Calculated properties

When the scandium gallium arsenide ScGa5As in I-4m2 is calculated with DFT-r2SCAN, the magnetization M is 0.00 μ_B/atom. When a (0001)-oriented MoNb7S4Te12Ti2 surface in P-6m2 is calculated with DFT-r2SCAN, the surface energy σ is 0.50 J/m2. When the potassium molybdenum oxide KMoO2 in R-3m is calculated with r2SCAN+U, the crystallographic density D_x is 5.03 g/cm^3. We ran the RPA on formation and cohesion (on r2SCAN's orbitals) on the scandium platinum silicide ScPtSi in Pnma and found that its E_f (RPA) is -1.18 eV atom⁻¹ and its atomisation energy per atom within the random phase approximation (RPA) is 5.84 eV atom⁻¹. We ran DFT-r2SCAN on the cesium rhenium oxide CsRe4O12 in Im-3m and found that its crystallographic density D_x is 7.97 g/cm^3, its decomposition energy ΔE_d (compound minus competing phases) is 196 meV/atom, its E_coh is 5.47 eV atom⁻¹ and its total DOS at the Fermi energy is 0.27 per eV per atom. When the titanium manganese hydride TiMnH in R3 is calculated with DFT-r2SCAN, the shear modulus is 67 GPa and the Young's modulus of elasticity is 158 GPa. We ran DFT-r2SCAN on Mn3Cu in Pm-3m and found that its cell volume per atom is 13.8 Å3/atom. We ran r2SCAN+rVV10 on the palladium indium selenide PdIn2Se4 in P-3m1 and found that its heat of formation is -0.52 eV atom⁻¹. We ran the RPA on formation and cohesion (on r2SCAN's orbitals) on 1T-Te2Zr (remark: from hcp Zr) and found that its E_f (RPA) is -1.01 eV atom⁻¹. When Te2Zr (P-3m1) is measured, the formation enthalpy is -294.1 kJ/mol, or -1.016 eV/atom (powder, 298.15 K, fluorine combustion calorimetry). We ran DFT-PBEsol on a (211)-oriented surface of Mo-Mn compound MoMn in Fd-3m and found that its surface energy σ is 3.16 J/m2. We ran r2SCAN+U on the lithium manganese oxide LiMnO2 in I41/a and found that its bulk modulus B is 112 GPa. When the nickel palladium oxide NiPd2O5 in P-3 is calculated with r2SCAN+U, the crystallographic density D_x is 7.04 g/cm^3 and the decomposition energy ΔE_d (compound minus competing phases) is 33 meV/atom. When ZrTi3Cr2Mn3Fe3 in P3m1 is calculated with DFT-r2SCAN, the cell volume per atom is 13.9 Å3/atom. We ran DFT-r2SCAN on the barium manganese oxide BaMn4O12 in Im-3m and found that its heat of formation is -1.24 eV atom⁻¹. We ran DFT-r2SCAN on the tantalum silicide Ta4Si in P21/m and found that its heat of formation is -0.38 eV atom⁻¹. We ran DFT-HSE06 on Cs4Ag2VPS8 in P1 and found that its theoretical minimum direct band gap is 2.60 eV and its crystallographic density D_x is 3.42 g/cm^3. When the zinc titanium nitride ZnTiN2 in Pna21 is calculated with DFT-r2SCAN, the crystallographic density D_x is 4.90 g/cm^3, the decomposition energy ΔE_d (compound minus competing phases) is -57 meV/atom and the E_coh is 5.00 eV atom⁻¹. We ran LAK on CrRuO4 in I41md and found that its theoretical band gap is 0.00 eV. We ran DFT-r2SCAN on the La-Ru-Pb compound La3RuPb in Cmcm (remark: the crystal is unstable) and found that its −ΔE_rxn for H2 uptake is 1.85 eV per molecule. We ran DFT-r2SCAN on Ca2F3PSn in P-3m1 and found that its crystallographic density D_x is 3.76 g/cm^3, its decomposition energy ΔE_d (compound minus competing phases) is 15 meV/atom and its E_coh is 4.85 eV atom⁻¹. When InPTeZn in P3m1 (light: sun, lifetime: 1, gap: HSE06, bands: semilocal) is calculated with AMSET (on r2SCAN's bands), the electron mobility in the cell is 1100.0 cm²/Vs and the μ_h in the photovoltaic cell is 165.8 cm²/Vs. We ran DFT-PBEsol on L21 AlFeTi2 and found that its magnetization M is 0.00 μ_B/atom. We ran PET-MAD, harmonic, on a structure that the potential relaxed and DFT didn't on Nb5N4 in Pm and found that its wavenumber of the lowest-lying q = 0 optical phonon computed with an ML potential (negative for an unstable mode) is 23 cm^-1, its MLIP highest zone-center phonon frequency without the non-analytical correction is 699 cm^-1, its lowest vibrational wavenumber among modes that double the unit cell (machine-learned force field, negative when imaginary) is 11 cm^-1, its imaginary soft-mode frequency from an ML potential (most negative value, 0 if none) is 0 cm^-1, its phonon ω_max (MLIP) is 699 cm^-1 and its mean phonon frequency ⟨ω⟩ (MLIP) is 363 cm^-1. We ran DFT-r2SCAN on the Na-Co-Sn compound Na12Co5Sn31 in C2 and found that its heat of formation is -0.02 eV atom⁻¹. We ran DFT-r2SCAN on the scandium silicide Sc3Si in Pnma and found that its theoretical band gap is 0.00 eV. When MgTiTeO6 in P312 is calculated with r2SCAN+U, the crystallographic density D_x is 4.87 g/cm^3 and the decomposition energy ΔE_d (compound minus competing phases) is 57 meV/atom. When ThPtSn in F-43m is calculated with DFT-r2SCAN, the theoretical minimum direct band gap is 0.87 eV. We ran r2SCAN+U on Cu3GeSi2O9 in P21/m and found that its max. atomic moment is 0.74 μB, its magnetisation μ_0M is 0.00 T and its energy change from FM to the most stable non-FM ordering is -8 meV per magnetic atom. We ran r2SCAN+rVV10 on the platinum titanium fluoride PtTiF7 in C2/c and found that its cell volume per atom is 13.0 Å3/atom. When the V-W-Fe compound VWFe6 in Amm2 is calculated with OFR2, the crystallographic density D_x is 10.44 g/cm^3 and the total DOS at the Fermi energy is 0.94 per eV per atom. We ran HSE06+D3 on MgMoF8 in P-3 and found that its magnetization M is 0.00 μ_B/atom. When the tantalum nickel boride TaNiB in Pnma is calculated with DFT-r2SCAN, the bulk modulus B is 291 GPa.